DFT results

r²SCAN+rVV10 predicts that the neutral point defect v_K (8-fold site) in K2NaBP2 (C2/m) (36-atom simulation cell) (remark: doubtful) has a net spin magnetisation per cell of 0.255 Bohr magnetons and a largest atomic spin magnetic moment of 0.028 Bohr magnetons. r2SCAN predicts that In substituting for Cd (site 6 of 6) in CdS (Cm) (1 in 18) (remark: doubtful) has a ΔE_sub of 0.96 eV. MS-PBEl gives the point defect Pb_In (site 1 of 4) in In4Ga4Se7Te (Pm) (Pb doping level: 12.5%) (remark: doubtful) a net spin magnetisation per cell of 0.185 Bohr magnetons and a largest atomic spin magnetic moment of 0.032 Bohr magnetons. r2SCAN gives the neutral point defect v_O (2-fold site) in PbHfO3 (Ima2) (30-atom cell, μi = μi(pure element)) a ΔEf of 5.51 eV. Measurements on undoped AgAlO2 (orthorhombic β, Pna21) find a band gap of 2.95 eV. GAM predicts that the point defect Pb_Ag in β-AgAlO2 (1 in every 8 substituted) has a theoretical largest eigenvalue gap in the neighborhood of the Fermi level of 1.871 eV and a theoretical occupied-unoccupied gap of 0.000 eV. HSE06 gives ScFeSi (P4/nmm) a D(E) averaged from about 0.4 eV below to about 0.4 eV above EF of 0.462 states/eV per atom. PBEsol predicts that MgCd2Zn2S5 (Cm) has a cell volume per atom of 21.9 Å^3/atom. PBEsol gives LaCo4B4 (P42/n) an E_f of -0.50 eV per atom. As measured, MgGa (I41/a) has a volume of 19.16 Å³/atom (diffraction). PET-OMat-S (machine-learned potential) gives MgGa (P-1) a cell volume per atom of 19.7 Å^3/atom. HSE06 gives the (11-20) facet of ZnMoF6 (R-3) (thickness t = 10.4 Å) (remark: doubtful: it includes the strain energy of another functional's geometry) a surface energy γ of 0.55 J m⁻². PBEsol gives the (10-10) facet of NbMo2 (P-3m1) (thickness t = 3.9 Å) an electron work function of 4.07 eV. PBEsol gives the (001) facet of Pd2SnP (Pnma) (thickness t = 13.6 Å) (remark: doubtful) a D(E) averaged from about 0.2 eV below to about 0.2 eV above EF of 0.394 states/eV per atom. MACE-MPA-0 (machine-learned potential) gives the neutral point defect v_In (site 4 of 5) in ordered In0.875Al0.125As (Pmm2) (32-atom cell, μi = μi(pure element)) a ΔEf of 2.03 eV. r2SCAN predicts that the (010) facet of TiVO4 (Imm2) (thickness t = 5.6 Å) has an electron affinity of 4.67 eV. HISS gives ZrMoN2 (P31m) a theoretical minimum direct band gap of 0.825 eV and a harmonic mean of the directional hole effective masses of 0.401 m_e. r2SCAN predicts that the point defect Ag_Ru (next to 6 Co and 6 Ru) in RuCo (R-3m) (Ag doping level: 6.25%) has a D(E) averaged from about 0.4 eV below to about 0.4 eV above EF of 1.010 states/eV per atom, a spin polarization near the Fermi level of -22.39 %, a net spin magnetisation per cell of 40.15 Bohr magnetons and a largest atomic spin magnetic moment of 2.063 Bohr magnetons. N12 predicts that the (101) facet of LaRu2Sb2 (I4/mmm) (thickness t = 12.3 Å) has an electron work function of 4.15 eV. PBEsol predicts that Co2RuNiCu3 (Amm2) has a crystal density of 9.936 g/cm^3, a nearest-neighbor distance averaged over all atoms of 2.463 Å, an a-axis length of 3.543 Å, a lattice constant b of 3.547 Å, a cell parameter along the c axis of 24.91 Å and a mean Co–neighbor distance (12 nearest neighbors) of 2.491 Å. rVV10 predicts that SnZnS2 (P63mc) has a harmonic mean of the directional hole effective masses of 0.544 m_e. MACE-MPA-0 (machine-learned potential) predicts that the neutral point defect v_Zr in Hf3Zr3CoSb2 (P-62m) (27-atom cell, μi = μi(pure element)) has a ΔEf of 2.32 eV. HSE06 predicts that CsVS2O8 (P-3) (remark: doubtful) has a theoretical largest eigenvalue gap in the neighborhood of the Fermi level of 3.220 eV. OFR2 predicts that the point defect O_Cl (2-fold site) in MgTl2Cl4 (C2/m) (O doping level: 5%) has a net spin magnetisation per cell of 1.001 Bohr magnetons and a largest atomic spin magnetic moment of 0.285 Bohr magnetons. r2SCAN predicts that the neutral point defect C_i in Nb2Mo4IrAl (Pm) (32-atom simulation cell) has a max. displacement of host atoms of 0.422 Å. r²SCAN+D3(BJ) predicts that La2AgP2O (C2/m) has an average electron effective mass of 0.34 m_e.